Computed values

Calculations on the (3 2 1̄) facet of Ga₂S₅Zn₂ in C2 with r2SCAN yield a surface energy per unit area of 0.59 J/m^2.

Calculations on Ga8SbBr8Cl7 in C2 with rev-vdW-DF2 yield an E_f of -0.82 eV/atom.

Calculations on NiV2O6 in C2/m with r²SCAN+U yield a modulus of elasticity in shear of 26 GPa and a Young modulus of 63 GPa.

Calculations on LaCo2Al9 in P6/mmm with r²SCAN, harmonic yield a min ω_opt(Γ) (r2SCAN, < 0 if imaginary) of 38 1/cm, a frequency of the top phonon branch at Γ at the r2SCAN level, ignoring LO-TO splitting of 489 1/cm, a r2SCAN frequency of the softest cell-doubling mode (imaginary shown as negative) of 35 1/cm, a largest imaginary phonon frequency (r2SCAN, given as negative, 0 if none) of 0 1/cm, an ω_max (r2SCAN) of 490 1/cm and a mode-averaged phonon frequency ω_avg from the r2SCAN meta-GGA of 246 1/cm.

Calculations on the (100) surface of Sr3Al2P4 in C2/c with r2SCAN yield a surface energy per unit area of 0.69 J/m^2.

With r2SCAN, we obtain for Fe3SnGe in R-3m an E_f of 0.01 eV/atom.

With HSE06, we obtain for luzonite-type Ga₃InN₄ a calculated bandgap of 2.14 eV. Experimentally, Ga3InN4 (alloy, P63mc) has a band gap of 2.55 eV (film, 105 nm, 295 K, optical transmission).

Calculations on CdS₄Tb₂ in Pnma with r2SCAN yield a density of 5.21 g/cm^3 and an energy relative to competing phases of 27 meV/atom. Experiment gives CdS4Tb2 (Th3P4 type, I-43d) a density of 5.89 g/cm³ (calculated from lattice parameter).

With r2SCAN, we obtain for the (0 1 0) facet of F₂O₄Zn₅ in Pmn2₁ a surface energy per unit area of 0.61 J/m^2.

With r²SCAN+U, we obtain for Mo₇O₄₈PSi₁₆ in P1 (remark: the magnetic order is undecided) a net magnetization of 0.01 μB/atom.

With r2SCAN, we obtain for HgLi₆S₈Si₃Te₂ in C2 a density of 3.20 g/cm^3, an energy relative to competing phases of 50 meV/atom and a crystal binding energy relative to isolated atoms of 3.60 eV/atom.

Calculations on the (0 0 1) facet of Cs₇SbTe₂ in P2₁/m with DD-RSH-CAM, as a correction to r²SCAN+rVV10 yield an ionization energy (IE) calculated with the DD-RSH-CAM hybrid functional of 1.98 eV and a DD-RSH-CAM electron affinity of 0.30 eV.

With r²SCAN+rVV10, we obtain for Sn2Nb2O7 in P-1 a volume of 14.2 Å³ per atom.

Calculations on BaCaMg2Nb2N6 in Pmmn with r2SCAN yield a density of 4.85 g/cm^3, an energy relative to competing phases of 67 meV/atom and a crystal binding energy relative to isolated atoms of 5.31 eV/atom.

With r2SCAN, we obtain for FeNbSn in P6̄2m an E_f of 0.05 eV/atom.

Calculations on Ti2W3N5 in Cm with r2SCAN yield a calculated bandgap of 0.00 eV.

With r2SCAN, we obtain for GaNiSn in R3̄m a volume of 17.3 Å³ per atom.

Calculations on CdIn₄S₄Se₄Zn in Pm with r²SCAN+rVV10 yield a density of 5.08 g/cm^3, an energy relative to competing phases of 27 meV/atom and a crystal binding energy relative to isolated atoms of 3.37 eV/atom.

Calculations on CHf₂N₂Zr in Immm with r2SCAN yield a density of 11.20 g/cm^3, a crystal binding energy relative to isolated atoms of 7.62 eV/atom and a DOS(E_F) of 0.266 per eV per atom.

Calculations on Hg₃In₂O₆ in P6₃/mcm with HSE06 yield a calculated bandgap of 2.60 eV.

With r²SCANh, we obtain for Sr7PdSn8O24 in P4mm a net magnetization of 0.00 μB/atom.

With r²SCAN+rVV10, we obtain for Cs₄S₃Sb₄Se₄Te in P1̄ a volume of 34.9 Å³ per atom.

Calculations on the (0 1 1) facet of weberite-type Ca₂O₇Sb₂ with r2SCAN (remark: may be polar) yield a surface energy per unit area of 1.68 J/m^2.

With r²SCAN+rVV10, we obtain for the (1 0 0) facet of CaGaGeO₆Y in Pm a surface energy per unit area of 1.71 J/m^2.

With HSE06, as a correction to r²SCAN, we obtain for the (1 0 1) facet of BaO₉Te₃ in P2₁/m (atoms: as cut) an ionization potential from the HSE06 hybrid functional of 2.73 eV and a depth of the HSE06 conduction band minimum below the vacuum level of -0.63 eV.

With r2SCAN, we obtain for CoPd in R3̄m a volume of 13.1 Å³ per atom.

With r2SCAN, we obtain for NO₂SmTi in Pc (remark: 4f moments left out) a net magnetization of 0.00 μB/atom.

Calculations on TeSeO5 in P-1 with r²SCAN+D4 yield a modulus of elasticity in shear of 29 GPa and a Young modulus of 70 GPa.

With r²SCAN+rVV10, we obtain for Ag2HgGeTeS3 in Cm a volume of 24.4 Å³ per atom.

Calculations on the (101̄0) facet of B₄W in P6₃/mmc with r2SCAN yield a WF of 5.37 eV.

With r²SCAN+rVV10, we obtain for BiSbO3(SeO4) in P-3 a density of 5.75 g/cm^3, an energy relative to competing phases of 46 meV/atom and a crystal binding energy relative to isolated atoms of 3.96 eV/atom.

Calculations on PdTa₄ in Fmmm with r2SCAN yield a volume of 17.3 Å³ per atom.